{"formula": "YbNiSb", "sg": "F-43m", "xc": "PBEsol", "atomic volume [Å^3/atom]": 20.5, "expt.": "volume 20.23 Å³/atom (diffraction)"}
{"formula": "TaNb2N3", "sg": "Cm", "case": "+1.5% uniaxial strain along [010]", "xc": "PBEsol", "atomic volume [Å^3/atom]": 10.7}
{"formula": "ordered GaSb0.75As0.25", "sg": "Cm", "xc": "LDA", "ΔH_f [eV/atom]": -0.16}
{"formula": "CuGaO2", "sg": "P4/mmm", "xc": "MACE-MPA-0 (machine-learned potential)", "ΔH_f [eV/atom]": -0.95}
{"formula": "Ti5TaAl2C4", "sg": "P3m1", "case": "+2.4% biaxial strain in the (0001) plane", "xc": "r²SCAN", "out-of-plane strain normal to (0001) [%]": -1.209}
{"formula": "Pb2ZrTiO6", "sg": "R3m", "xc": "PBEsol", "cell length a [Å]": 5.707, "cell parameter along the c axis [Å]": 14.17, "density [g/cm³]": 8.097, "mean nearest-neighbour distance [Å]": 2.057}
{"formula": "W3Re", "sg": "P2/m", "case": "+1% biaxial strain in the (001) plane", "xc": "PBEsol", "maximum distance from W to its first-shell neighbors [Å]": 2.747, "out-of-plane strain normal to (001) [%]": -0.842}
{"formula": "wurtzite InAs", "sg": "P63mc", "case": "-1% biaxial strain in the (0001) plane", "xc": "SevenNet-0 (machine-learned potential)", "lowest optical-branch frequency at the BZ center (negative for an imaginary mode) [cm^-1]": 42.54}
{"formula": "columbite-type SnO2", "xc": "PBEsol", "density [g/cm³]": 6.990, "mean nearest-neighbour distance [Å]": 2.041, "cell length a [Å]": 4.743, "lattice parameter b [Å]": 5.752, "cell parameter along the c axis [Å]": 5.249, "mean distance between the tin site and the 6 closest atoms [Å]": 2.075, "expt.": "a = 4.714, b = 5.727, c = 5.214 Å (powder, X-ray diffraction, on the paper's own axes); SnO2 (P42/mnm): density 7 g/cm³ (288 to 298 K)"}
{"formula": "CdHgMg2Se4", "sg": "Pmm2", "xc": "RPBE", "remark": "without LO-TO splitting", "highest-frequency Γ mode without LO–TO splitting [cm^-1]": 260}
{"formula": "Pb3HfTi2O9", "sg": "P4/mmm", "xc": "PBE", "electron effective mass m* [mₑ]": 0.72}
{"formula": "ordered Ga0.75Al0.25As", "sg": "Pmm2", "case": "+3% uniaxial strain along [100], other dimensions held", "xc": "HSE06@PBE", "computed direct band gap [eV]": 1.239, "expt.": "Ga0.75Al0.25As (alloy, F-43m): band gap 1.81 eV (film, 300 K, direct, reflectivity)"}
{"formula": "PbSrTi2O6", "sg": "Fm-3m", "xc": "PBE", "remark": "doubtful", "hole effective mass (harmonic mean over directions) [mₑ]": 1.040}
{"formula": "ordered Sn0.5Si0.5O2", "sg": "F-43m", "case": "on the lattice of TiSiO4", "xc": "PBEsol", "lowest optical-branch frequency at the BZ center (negative for an imaginary mode) [cm^-1]": -213.7, "mean clamped-ion dielectric constant": 2.151}
{"formula": "MnS", "sg": "Cmc21", "case": "on the lattice of MnSe", "xc": "r²SCAN0", "maximum atom-resolved spin moment [μB]": 4.525, "expt.": "unstrained MnS (α, Fm-3m): ordered moment 5 μB (for Mn, low temperature, neutron diffraction)"}
{"formula": "ordered W0.5Mo0.5", "sg": "Pmm2", "case": "+1.2% uniaxial strain along [010]", "xc": "PBEsol", "computed electronic band gap [eV]": 0.00}
{"formula": "SnCdSSe", "sg": "Pm", "case": "on the lattice of SnGeSSe", "xc": "rev-vdW-DF2", "mean nearest-neighbour distance [Å]": 2.675, "mean distance between the cadmium site and the 3 closest atoms [Å]": 2.681}
{"formula": "HfSiO4", "sg": "P-421m", "case": "at 5 GPa", "xc": "PET-MAD-S 1.6 (machine-learned potential)", "atomic volume [Å^3/atom]": 9.8, "expt.": "HfSiO4 (I41/amd) at ambient pressure: volume 10.73 Å³/atom (diffraction)"}
{"formula": "Mg2AuIn", "sg": "Pmm2", "xc": "PBE", "ΔH_f [eV/atom]": -0.25}
{"formula": "PtTe", "sg": "P63/mmc", "xc": "PBEsol", "remark": "doubtful: it includes the strain energy of another functional's geometry", "ΔH_f [eV/atom]": -0.21}
{"formula": "PdTaVS6", "case": "nanosheet", "xc": "r²SCAN", "electronic DOS in a window of about ±0.2 eV centered on the Fermi energy [states/eV per atom]": 0.382, "DOS spin polarization near E_F [%]": 99.11, "maximum atom-resolved spin moment [μB]": 1.575}
{"formula": "MgB2HfO6", "sg": "R-3", "xc": "MACE-MPA-0 (machine-learned potential)", "bulk modulus [GPa]": 133}
{"formula": "TaSn2S3Se3", "sg": "P3m1", "case": "at 1 GPa", "xc": "r²SCAN", "electronic DOS in a window of about ±0.2 eV centered on the Fermi energy [states/eV per atom]": 0.225}
{"formula": "FeCoNi", "sg": "I4mm", "case": "at 16 GPa", "xc": "PBE", "total DOS at the Fermi energy [states/eV per atom]": 1.168, "average band velocity magnitude at E_F [10⁵ m/s]": 2.618, "DOS spin polarization near E_F [%]": -67.16, "maximum atom-resolved spin moment [μB]": 2.426}